formula; space group; theory; energy of formation [eV per atom]; measured
orthorhombic LiPbLaSe₃; Imm2, no. 44; r2SCAN+rVV10; -1.52; -
rhombohedral Ni₂H; R3̄m, no. 166; DFT (r2SCAN); 0.06; NiH0.5 (alloy): formation enthalpy = -2.2 kJ/mol (298 K, calorimetry)
Li7Si2; P-3m1; DFT (r2SCAN); -0.24; -
orthorhombic Tl₂CdSe₂; Pmc2₁, no. 26; r2SCAN+rVV10; -0.46; -
trigonal Bi₃TeI₇; P3m1, no. 156; HSE06+D3; -0.44; -
trigonal MgGa₂As₂S₄; P3̄m1, no. 164; r2SCAN+rVV10; -0.83; -
trigonal K₃AlAs₂O₆; P3̄m1, no. 164; DFT (r2SCAN); -1.97; -
trigonal Mg₂Cd₂Nb₂O₉; P3̄c1, no. 165; r2SCAN+rVV10; -2.53; -
orthorhombic Th₂SiN₄; Fddd, no. 70; DFT (r2SCAN); -1.62; -
hexagonal Cs₂TlIrBr₆; P6₃mc, no. 186; DFT (r2SCAN); -1.19; -
cubic KLiBaZnF₆; F4̄3m, no. 216; DFT (r2SCAN); -3.32; -
orthorhombic NbO₂F; Pma2, no. 28; DFT (r2SCAN); -3.06; -
orthorhombic Na₇Sn₂H; Cmcm, no. 63; DFT (r2SCAN); -0.19; -
trigonal La₂O₂Se; P3̄m1, no. 164; vdW-DF-cx; -3.19; -
RbCaH3; Pm-3m; DFT (r2SCAN); -0.50; -
tetragonal Li₂GaBO₄; I4̄, no. 82; hybrid DFT (HSE06); -2.27; -
orthorhombic Ba₂Ge₂TeO₉; I222, no. 23; DFT (r2SCAN); -2.05; -
LiBa2AlS4; P21/m; r2SCAN+rVV10; -2.01; -
monoclinic PbV₂O₆; C2/m, no. 12; r2SCAN+rVV10; -2.27; PbV2O6 (Pnma): formation enthalpy = -1842 kJ/mol (room-temperature solution calorimetry)
orthorhombic BrF₃; P2₁2₁2₁, no. 19; r2SCAN+D4; -0.93; -
RbSc(SeO3)2; P63mc; DFT (r2SCAN); -1.89; -
orthorhombic Ba₂AuBi₂; Imm2, no. 44; DFT (PBE); -0.78; -
rhombohedral LaY₂B₆C₃; R3̄m, no. 166; DFT (r2SCAN); -0.57; -
Cs2PtAt6; I4/mmm; r2SCAN+rVV10; -0.77; -